Simulation summary

| formula | space group | case | functional | remark | result | experiment |
|---|---|---|---|---|---|---|
| TiTa$_2$W$_3$ | P4/mmm, #123 | - | r2SCAN | - | lowest q = 0 optical phonon frequency ν$_{opt}$ (minus sign if imaginary) 61.91 cm^-1 | - |
| HfPt4Se9Te | P3m1 | - | LDA | doubtful: it includes the strain energy of another functional's geometry | ΔH$_f$ -0.5 eV per atom | - |
| PB$_3$O$_6$ | C2, #5 | - | PET-OMAD-S (machine-learned potential) | without LO-TO splitting | highest optical phonon frequency at Γ 1457 cm^-1 | - |
| InB$_3$N$_4$ | Cm, #8 | - | OFR2 | - | volume per atom 9 Å3/atom | - |
| Mn$_2$Au$_3$Cu | P4/mmm, #123 | - | PBEsol | - | net magnetization 0.0 μB per atom | - |
| NbAgCo$_3$Ni | R3m, #160 | biaxially strained by +1.5% in the (0001) plane | PBEsol | without LO-TO splitting | highest optical phonon frequency at Γ 382 cm^-1 | - |
| InScO$_2$ | R-3m, #166 | - | LDA | - | volume per atom 15 Å3/atom | - |
| SnPb$_6$S$_3$Te$_4$ | Cm, #8 | - | LDA | doubtful: the gap is so narrow that the bands may be crossed or inverted | theoretical E$_g$^dir 0.306 eV | - |
| tetragonal AgNTi2Zr | P4/mmm, No. 123 | - | r2SCAN | - | ΔH$_f$ -0.8 eV per atom | - |
| Sc$_2$Ru$_3$Pt | R-3m, #166 | - | r2SCAN | - | volume per atom 16 Å3/atom | - |
| BaSrTe$_2$O$_8$ | R-3, #148 | - | PBEsol | - | conduction-band effective mass 0.47 m₀ | - |
| orthorhombic VIr | - | [100] axis strained by -1.5%, remaining dimensions unchanged | PBEsol | without LO-TO splitting | highest optical phonon frequency at Γ 353 cm^-1 | - |
| BaScCuTe$_3$ | P2$_1$/m, #11 | - | PET-OMat-S (machine-learned potential) | - | isotropic shear modulus μ (Hill approximation) 19.25 GPa; aggregate Young's modulus Y (VRH) 48.87 GPa; Poisson's ratio (Voigt–Reuss–Hill average) 0.270; isotropic aggregate V$_P$ 3.305 km s⁻¹; transverse elastic wave velocity in the polycrystal 1.856 km s⁻¹; elastic-constant Debye temperature T$_D$ 195.4 K | - |
| LaScO3 | Imma | - | HSE06 | - | theoretical E$_{gap}$ 5.6 eV | LaScO3 (Pnma): band gap = 6.0 eV (onset of optical conductivity) |
| Ca4BiTe2Br | I4/mmm | - | PBEsol+D3 | - | C33 85.44 GPa; C44 17.30 GPa; Poisson's ratio (Voigt–Reuss–Hill average) 0.243; isotropic aggregate V$_P$ 3.940 km s⁻¹; transverse elastic wave velocity in the polycrystal 2.295 km s⁻¹; elastic-constant Debye temperature T$_D$ 242.8 K | - |
| BaSr3Sn4O12 | P4/mmm | - | GW (G0W0 from r²SCAN) | - | theoretical E$_{gap}$ 3.3 eV | - |
| Ni$_2$PbO$_4$ | Fd-3m, #227 | - | PBEsol | - | net magnetization 0.3 μB per atom | - |
| MgY3N | Pm-3m | - | PBEsol | - | bulk modulus K 77 GPa | - |
| InGa$_4$AlAs$_6$ | P3m1, #156 | - | TASK | - | m$_h$* (harmonic average over directions) 0.251 m₀ | - |
| MgZnO$_2$ | R3m, #160 | under an applied pressure of 2.5 GPa | LAK | - | volume per atom 12 Å3/atom | - |
| AlB2-type scandium diboride | - | - | PBEsol | - | ρ(300 K) 8 μΩ·cm | resistivity = 15 μΩ cm (295 K) |
| InS3 | P1 | - | HSE06+D3(BJ) | - | ΔH$_f$ -0.4 eV per atom | - |
| Pd$_3$NaAg$_2$O$_6$ | P2/m, #10 | - | PBEsol | without LO-TO splitting | highest optical phonon frequency at Γ 594 cm^-1 | - |
| TaNb$_3$Se$_2$ | P4mm, #99 | (001) biaxial strain, ε$_∥$ = +3%, ε$_⊥$ = 0 | HSE06+D3(BJ) | - | theoretical E$_{gap}$ 0.0 eV | - |